Computed values

Within r2SCAN, the tantalum iridium silicide TaIrSi2 (space group Pmc21) is found to have a volume per atom of 14.5 Å3/atom.

Experiment gives unstrained MgGeO3 (Pbca) an optical gap of 5.68 eV (polycrystal, 295 K, diffuse reflectance). CaIrO3-type magnesium metagermanate (+1% biaxial strain parallel to (010)) was studied in DD-RSH-CAM, where its theoretical Eg (direct) equals 6.260 eV.

Within PBEsol, VMnAl2 intermetallic (space group F-43m) (remark: without LO-TO splitting) is found to have a top zone-centre optical mode of 424 cm^-1.

the lutetium zirconium titanium phosphide LuZrTi2P2 (space group I4mm) was studied in r2SCAN (remark: without LO-TO splitting), where its top zone-centre optical mode equals 356 cm^-1.

Within AM05, Cs2K2OIBr (space group I4mm) is found to have an orientationally averaged electronic relative permittivity εr,∞ of 2.940 and a polarization-averaged long-wavelength refractive index of 1.715.

Within GFN1-xTB (tight binding), InAl2PAs2 (space group I-4m2) is found to have a bulk modulus of 65 GPa.

Within PBEsol, Sc8In intermetallic (space group I4/mmm) (remark: without LO-TO splitting) is found to have a top zone-centre optical mode of 211 cm^-1.

Within HSE06, CdHg2Be2O5 (space group R3m) is found to have a theoretical band-gap energy of 0.99 eV.

Ni2CuAl intermetallic (space group P4/mmm) was studied in PBEsol+DMFT, where its largest long-lived d-shell local moment in the paramagnetic state equals 0.028 μB, its instantaneous d-shell moment (maximum over sites) equals 0.961 μB and its QP mass enhancement equals 1.226.

Within PBEsol, the calcium rhodium phosphide CaRh4P3 (space group P4/mmm) is found to have a formation enthalpy of -0.98 eV per atom.

In the lab, unstrained PdCu (Pm-3m) shows a volume of 13.34 Å³/atom (diffraction). B2 PdCu (space group Pm-3m) (-1% biaxial strain parallel to (111)) was studied in SCAN, where its volume per atom equals 12.9 Å3/atom.

Within MACE-MPA-0 (machine-learned potential), BaLa2YRu (space group P4/mmm) is found to have a G_VRH of 17.36 GPa, a polycrystalline Young's modulus (Hill) of 45.93 GPa, a single-crystal elastic constant C11 of 70.59 GPa, a single-crystal elastic constant C12 of 29.30 GPa, a single-crystal elastic constant C13 of 27.78 GPa and a single-crystal elastic constant C33 of 77.21 GPa.

In the lab, MoS2 (P63/mmc) shows a highest zone-centre phonon of 470 cm⁻¹ (300 K, infrared reflectivity). moly disulfide (space group P42/mnm) was studied in PBEsol (remark: without LO-TO splitting), where its top zone-centre optical mode equals 475 cm^-1.

When PbSnO3 (phase not stated) at ambient pressure is measured, the static permittivity is 12 (ceramic, 293 K, at 1 MHz). Within r2SCAN, lead metastannate (space group R-3) (pressurized to 6 GPa) is found to have a static dielectric constant of 13.0.

Within PBEsol, WPtCu intermetallic (space group P-6m2) is found to have a ⟨ρλ⟩ (orientational average) of 10.83 10⁻¹⁶ Ω m², a basal-plane ρλ of 15.18 10⁻¹⁶ Ω m², a c-axis resistivity–mean free path product of 6.891 10⁻¹⁶ Ω m², a Poisson's ratio (Hill) of 0.314, a polycrystalline longitudinal elastic wave velocity vl of 5.010 km/s and a polycrystalline transverse sound velocity of 2.610 km/s.

Within MACE-MPA-0 (machine-learned potential), In2ZnGeN4 (space group Pm) (on the lattice of In2ZnSnN4) is found to have a lowest zone-centre optic mode frequency (negative when imaginary) of 90.49 cm^-1.

the sodium silver platinum fluoride NaAgPtF6 (space group P312) was studied in PBEsol, where its formation enthalpy equals -1.62 eV per atom.

titanium orthosilicate (space group Cmmm) was studied in r2SCAN (remark: doubtful), where its average lattice thermal conductivity at 300 K equals 26.05 W/m·K and its isotopically pure lattice thermal conductivity κ_pure at 300 K, averaged over x, y and z equals 26.28 W/m·K.

Within r²SCAN+rVV10, Nb2Mn intermetallic (space group I4/mmm) is found to have a DOS within ~0.2 eV of EF of 0.477 states/eV per atom and an average Fermi velocity of 5.956 10⁵ m/s.

Ta2Mn (space group I4/mmm) was studied in PET-OMat-S (machine-learned potential), where its bulk modulus equals 216 GPa.

the rubidium scandium chloride RbSc2Cl7 (space group Cmmm) (+3% biaxial strain parallel to (001)) was studied in r2SCAN (remark: without LO-TO splitting), where its top zone-centre optical mode equals 275 cm^-1.

Mo4Cr intermetallic (space group P-1) was studied in PBEsol, where its volume per atom equals 14.6 Å3/atom.

Within PBEsol, Ba4P2IBr (space group P2/m) (remark: doubtful) is found to have a direction-averaged hole mass mh (harmonic mean) of 1.285 mₑ.

Within PET-MAD-S 1.6 (machine-learned potential), RbTlPb2Cl6 (space group R3) is found to have a G_VRH of 5.41 GPa, a polycrystalline Young's modulus (Hill) of 14.90 GPa, a single-crystal elastic constant C11 of 33.02 GPa, a single-crystal elastic constant C12 of 22.39 GPa, a single-crystal elastic constant C13 of 17.06 GPa and a single-crystal elastic constant C33 of 18.89 GPa.